DFT results

formula, space group, functional, long-wavelength birefringence in the independent-particle approximation, static refractive index in the independent-particle approximation, measured
Na2CuAs, "Cmcm, no. 63", "r²SCAN+rVV10 with independent particles and HSE06's gap, at long wavelengths", 0.866, 3.01, -
LiCaP, "P4/nmm, no. 129", "r²SCAN+rVV10 with independent particles and HSE06's gap, at long wavelengths", 0.002, 2.68, -
Cs2Ag3Br7, Pm, "r²SCAN+rVV10 with independent particles and HSE06's gap, at long wavelengths", 0.507, 2.05, -
Cu2ZrCl6, "Cm, no. 8", "r²SCAN+rVV10 with independent particles and HSE06's gap, at long wavelengths", 0.187, 2.03, -
Sr3ScSbSe3, "P4/mmm, no. 123", "r²SCAN+rVV10 with independent particles and HSE06's gap, at long wavelengths", 0.854, 3.15, -
R-Nb2O5, -, "r²SCAN with independent particles and HSE06's gap, at long wavelengths", 0.184, 2.12, "Nb2O5 (B, C2/c): refractive index = 2.64 (at 632.8 nm)"
Na5MgSnSb, "P-6m2, no. 187", "r²SCAN+rVV10 with independent particles and r²SCAN+rVV10's gap, at long wavelengths", 0.560, 3.44, -
Ba3Ti3O6(BO3)2, P-62m, "r²SCAN with independent particles and HSE06's gap, at long wavelengths", 0.130, 2.05, -
Ba3Ga3NbSi2O14, P321, "r²SCAN with independent particles and HSE06's gap, at long wavelengths", 0.037, 1.81, -
orthorhombic CaTiO3, "Pnma, no. 62", "r²SCAN with independent particles and HSE06's gap, at long wavelengths", 0.004, 2.23, "size of the birefringence = 0.002 (perovskite, orthorhombic, single crystal, at 589 nm), refractive index = 2.38 (perovskite, orthorhombic, at 589 nm)"
Li2Ge3ON4, "Pca2_1, no. 29", "r²SCAN+rVV10 with independent particles and HSE06's gap, at long wavelengths", 0.022, 2.04, -
BiSBr, "Pnma, no. 62", "r²SCAN+rVV10 with independent particles and r²SCAN+rVV10's gap, at long wavelengths", 0.155, 2.96, -
Mo3Se2S4, "Amm2, no. 38", "r²SCAN+rVV10 with independent particles and HSE06's gap, at long wavelengths", 0.827, 3.31, -
InAlSiO4, "Pna2_1, no. 33", "r²SCAN with independent particles and HSE06's gap, at long wavelengths", 0.193, 1.91, -
Na2ZnS2, Ibam, "r²SCAN+rVV10 with independent particles and HSE06's gap, at long wavelengths", 0.087, 2.04, -
SnS, Pnma, "r²SCAN with independent particles and G0W0's gap, at long wavelengths", 0.314, 3.77, "SnS (Pnma): refractive index = 3.6 (single crystal, doped, infrared reflectivity)"